crystal, symmetry, system, theory, remark, result, experiment
orthorhombic ordered SnS0.5Se1.5, Pmn2_1, -, r2SCAN+rVV10, -, cell volume per atom 25.6 Å^3/atom, -
monoclinic Ba2SnTe3, C2/c, pressure: 1.5 GPa, LDA, -, calculated min. direct gap 1.416 eV, -
monoclinic TiV2NbO8, P2/m, pressure: 5 GPa, PBEsol, -, cell volume per atom 10.2 Å^3/atom, -
tetragonal LuSi2, I4_1/amd, -, r2SCAN+D3(BJ), -, calculated band gap 0.00 eV, -
orthorhombic Cd3ZnSe3Te, Pmm2, -, Stillinger-Weber (force field), -, bulk modulus B 54 GPa, -
Zr4VO3N2, R-3m, -, PBEsol, -, ρ 7.258 g cm⁻³; mean nearest-neighbour distance 2.203 angstrom; lattice parameter a 3.208 angstrom; lattice parameter c 37.89 angstrom; O-site bond length averaged over the 6 nearest neighbours 2.254 angstrom, -
monoclinic Al2Sn2O7, C2/c, -, revTPSS, -, calculated band gap 2.35 eV, -
orthorhombic Zr4Ti2BSb2, Amm2, -, SevenNet-l3i5 (machine-learned potential), -, cell volume per atom 19.4 Å^3/atom, -
Ti2Ir3Ni2Al3, P4mm, -, r2SCAN+rVV10, -, DOS within ~0.2 eV of EF 0.631 states/eV per atom, -
hexagonal La2GaAl2Sb, P-6m2, -, optB88-vdW, doubtful: it includes the strain energy of another functional's geometry, formation enthalpy -0.61 eV per atom, -
GaB3NP3, Pm, -, HSE06, doubtful: it includes the strain energy of another functional's geometry, formation enthalpy -0.08 eV per atom, -
orthorhombic Ca2CdAsSb, Cmc2_1, -, PET-OMat-S (machine-learned potential), -, bulk modulus B 37 GPa, -
orthorhombic CrCo5, Amm2, -, MEAM (force field), -, cell volume per atom 11.1 Å^3/atom, -
trigonal TaW2S4Se2, P3m1, -, RPA@r2SCAN, doubtful: it includes the strain energy of another functional's geometry, formation enthalpy -0.89 eV per atom, -
Mg2Hg3S4Se, I-4m2, -, HSE06, -, calculated band gap 1.47 eV, -
rhombohedral SrSiF6, R-3, -, LDA, -, conduction-band effective mass 0.52 m₀, -
tetragonal Rb2HgSnSe4, I-42m, lattice fixed to that of K2HgSnSe4, HSE06, -, calculated band gap 2.49 eV, -
KFeAlH6, P312, on the lattice of KOsAlH6, evGW0@PBEsol, -, calculated min. direct gap 2.237 eV, -
C10H12O8, P-1, at 4.5 GPa, r2SCAN+D3(BJ), -, lattice parameter a 4.592 angstrom; unit-cell parameter b 6.646 angstrom; lattice parameter c 8.190 angstrom; ρ 1.831 g cm⁻³; mean nearest-neighbour distance 1.163 angstrom; smallest first-neighbour distance of carbon 1.079 angstrom, -
monoclinic VSnSe2Te2, P2/m, -, HSE06+D3(BJ), not the ground state, net spin moment 0.31 μ_B/atom, -
cubic Cs2SiH6, Fm-3m, [001] axis strained uniaxially by +1%, LDA, -, conduction-band effective mass 0.41 m₀, -
trigonal ordered GaP0.375Sb0.625, P3m1, -, WC, -, calculated band gap 0.00 eV, -
ScSbSTe2, Imm2, -, PBEsol, -, ρ 5.295 g cm⁻³; mean nearest-neighbour distance 2.768 angstrom; lattice parameter a 3.857 angstrom; unit-cell parameter b 5.307 angstrom; lattice parameter c 27.82 angstrom; Sc-site bond length averaged over the 6 nearest neighbours 2.738 angstrom, -
triclinic Ti3Au3Zn3Al2Ga, P-1, ordered P-1 structure with 44% unlike-atom pairs, HSE06, doubtful: it includes the strain energy of another functional's geometry, total energy with respect to the P-1 configuration with 67% unlike-atom pairs -1.182 meV per atom, -
orthorhombic CdSnO2, Pmn2_1, [010] axis strained uniaxially by -0.75%, r2SCAN+rVV10, -, lattice parameter a 3.266 angstrom; unit-cell parameter b 11.21 angstrom; lattice parameter c 3.359 angstrom; ρ 7.107 g cm⁻³; mean nearest-neighbour distance 2.247 angstrom; smallest first-neighbour distance of tin 2.158 angstrom, -
tetragonal Ag2InGaS4, I-42m, -, LAK, doubtful: it includes the strain energy of another functional's geometry, formation enthalpy -0.71 eV per atom, -
triclinic Ba2Cu2Cd2Te5, P1, ordered P1 structure with 56% unlike-atom pairs, HISS, doubtful: it includes the strain energy of another functional's geometry, energy relative to the ordered C2/m structure 31.92 meV per atom, -
monoclinic ordered Sr0.25Ca0.75O3, C2, -, r2SCAN, -, hole effective mass (harmonic mean over directions) 2.147 m₀; median of the optical transition energies 10.64 eV, -
orthorhombic C2Cl4N3P, Cmcm, pressure: 1.5 GPa, LDA, -, cell volume per atom 15.9 Å^3/atom, -
cubic Ni2GeS4, Fd-3m, -3% (001) biaxial strain, r2SCAN+SOC, -, cell volume per atom 16.6 Å^3/atom, -
1T-PtSe2, -, +1.5% (0001) biaxial strain, LDA, doubtful: it relaxed to a cell whose proportions differ from the given one's by over 8%, cell volume per atom 19.4 Å^3/atom, unstrained PtSe2 (P-3m1): volume 20.18 Å³/atom (diffraction)
PdAg3Au3In5, P3m1, -, PBEsol, -, formation enthalpy -0.07 eV per atom, -